Na2InScS4 [P-3m1] was studied in LAK, where its volume per atom equals 21.1 Å^3/atom.

Within PET-OMat-S (machine-learned potential), CdAl2S4 [I4/m] is found to have a volume per atom of 24.3 Å^3/atom. When CdAl2S4 (I-4) is measured, the volume is 22.82 Å³/atom (diffraction).